Calculated properties

According to PBE, Mo substituting for Ru in Ru2RhCoAl4 (space group P4/mmm) (12.5% Mo) has a N(E) within ~0.4 eV of EF of 0.484 states/eV per atom, a spin polarization near EF of -2.90 %, a total magnetization of the cell of 2.799 μB and a maximum local spin moment of 1.233 μB. At the PBE level, substitutional Sb on the Ge site (SbGe) in a sheet of Al₂GeI₂ (1-in-7 replacement) shows a WF of 4.62 eV. At the PBE level, a (110)-oriented tetragonal WB surface (film 5.6 angstroms in thickness) shows a surface energy of 2.56 J m-2. According to LDA, corundum-type Ti₂O₃ (space group R3̄c, no. 167) (remark: doubtful) has a N(E) within ~0.4 eV of EF of 0.475 states/eV per atom. At the r2SCAN level, substitutional Ge on the Ga site (GeGa) (site 1 of 2) in ordered Ga₀.₈Al₀.₂Bi (space group Cm, no. 8) (1-in-12 replacement) shows a N(E) within ~0.4 eV of EF of 0.117 states/eV per atom. At the HSEsol level, a sheet of WMoS4 (space group Pmmn) (3 layers) shows an electron affinity χ of 4.07 eV. In the lab, Mo0.5W0.5Se2 (monolayer, P63/mmc) shows an optical gap of 1.57 eV (monolayer, 300 K, photoluminescence). According to HSE03, a neutral vacancy on the Mo sublattice (VMo) in ordered Mo₀.₅W₀.₅Se₂ (space group P6̄m2, no. 187) (24-atom supercell) (remark: doubtful: the step to a band edge, which was taken from another method's bands, may not hold here) has a theoretical largest spacing between adjacent energy levels near the Fermi level of 0.413 eV and a theoretical energy gap between occupied and unoccupied states of 0.000 eV. At the r2SCAN level, ordered YbSe₀.₇₅S₀.₂₅ (space group Pm3̄m, no. 221) shows a density ρ of 8.346 g/cm^3, an average nearest-neighbor distance of 2.881 Å, a lattice constant a of 5.761 Å, a mean interatomic distance between selenium and its 6 nearest neighbouring atoms of 2.881 Å and a mean interatomic distance between sulfur and its 6 nearest neighbouring atoms of 2.881 Å. Measurements on GaSe (P-6m2) find a work function of 5.2 eV (ultraviolet photoemission in ultrahigh vacuum). At the PW91 level, the (112̄0) face of gallium selenide GaSe (space group P6₃/mmc, no. 194) (film 13.4 angstroms in thickness) shows a WF of 4.88 eV. At the MACE-MPA-0 (machine-learned potential) level, ordered InP₀.₅Sb₀.₅ (space group R3m, no. 160) shows an incompressibility of 48 GPa. At the LDA level, a neutral vacancy on the Zr sublattice (VZr) (next to 3 C) in ordered Hf₁.₅Zr₁.₅CN (space group P1, no. 1) (relative to the pure elements, supercell of 30 atoms) shows an E_form of 5.26 eV. According to PBE, the (112̄0) face of Co-Pd-Ni compound CoPdNi (space group P3m1, no. 156) (film 6.6 angstroms in thickness) has a N(E) within ~0.2 eV of EF of 1.202 states/eV per atom, a spin polarization near EF of -68.00 % and a maximum local spin moment of 2.004 μB. At the optB86b-vdW level, the Nb-W compound Nb₂W (space group Fmmm, no. 69) shows a N(E) within ~0.2 eV of EF of 0.885 states/eV per atom and an average Fermi velocity of 5.785 10⁵ m/s. At the HSEsol level, a 2D slab of ordered GeSe₀.₂₅S₀.₇₅ (remark: doubtful: it includes the strain energy of another functional's geometry) shows a mixing energy relative to isostructural GeSe and GeS sheets of 4.298 meV per atom. According to PBE+D3(BJ), substitutional Cl on the S site (ClS) (next to 3 In) in ordered In₀.₅Ga₀.₅S₀.₅Se₀.₅ (space group P3m1, no. 156) (1-in-8 replacement) has a substitutional energy of 0.61 eV. According to r2SCAN, Sc substituting for Hf (site 1 of 2) in Hf3ZrO8 (space group Pmm2) (1 in 6) (remark: doubtful: it includes the strain energy of another functional's geometry) has a substitutional energy of 3.08 eV. According to PBEsol, the (100) face of manganese cobalt silicide MnCoSi (space group Pnma, no. 62) (film 5.6 angstroms in thickness) has an average nearest-neighbor distance of 2.270 Å, a slab thickness between the outermost nuclei of 4.850 Å and a smallest interatomic separation of 2.168 Å. Measurements on Zr2Fe (I4/mcm) find a volume of 19.01 Å³/atom (diffraction). According to r2SCAN, C16 Zr₂Fe has a volume per atom of 18.6 Å3/atom. According to HSE06@PBE, a (0001)-oriented β-Ge₃N₄ surface (space group P6₃/m, no. 176) (film 4.6 angstroms in thickness) has a theoretical bandgap of 1.55 eV. At the PBEsol level, a (112̄0)-oriented AgCrSeTe surface (space group R3m, no. 160) (film 6.5 angstroms in thickness) shows an electron affinity χ of 5.01 eV. According to PBE+D3(BJ), a neutral vacancy on the In sublattice (VIn) in ordered In₀.₅Ga₀.₅Te (space group P6̄m2, no. 187) (32-atom supercell) has a mean outward relaxation of the nearest neighbours around the defect of -0.622 Å and a maximum atomic displacement in the host lattice of 0.992 Å. At the PBE level, a (110)-oriented GeCSi₄ surface (space group P1̄, no. 2) (film 13.8 angstroms in thickness) shows a surface energy of 1.87 J m-2. At the LDA level, the (001) face of chromium boride CrB (space group Cmcm, no. 63) (film 8.7 angstroms in thickness) (remark: doubtful) shows a N(E) within ~0.2 eV of EF of 0.946 states/eV per atom. According to vdW-DF-C09, a film with its surfaces parallel to the (0001) planes of Hf-Sn compound HfSn₂ (≈13-Å-thick layer) has a N(E) within ~0.2 eV of EF of 0.559 states/eV per atom.